Calculated properties

crystal & symmetry & case & observed & theory & computed band gap [eV] \\
\hline
IrTeSe & Cm & - & - & LDA & 0.00 \\
GaAlN2 & Pmn21 & (100) surface, 6.3 Å film & - & LDA & 2.32 \\
TiO2 & P3121 & - & TiO2 (anatase, I41/amd): band gap 3.2 eV (bulk value) & PBE0 & 5.74 \\
ScNbC2 & R-3m & (11-20) surface, 7.9 Å film & - & PBEsol & 0.00 \\
Li$_{2}$BiNbO$_{6}$ & R$\bar{3}$, no. 148 & (11$\bar{2}$0)-oriented surface, slab thickness = 5.3 Å & - & HSE06@PBE & 2.56 \\
MgGeCS & Pmm2, no. 25 & - & - & rSCAN & 0.78 \\
Al$_{6}$P$_{2}$SbAs$_{3}$ & Cm, no. 8 & - & - & r2SCAN & 1.20 \\
InTe & P63/mmc & sheet, 2 layers & InTe (P63/mmc): band gap 2.1 eV (film, 1 layer, scanning tunnelling spectroscopy) & HSE06@PBE & 1.44 \\